KSrCO₃F in P-6m2; r2SCAN+rVV10; theoretical widest gap near the Fermi level 4.608 eV; theoretical gap between filled and empty levels 4.608 eV [experiment: optical gap 6.36 eV (single crystal, UV transmission cut-off wavelength)]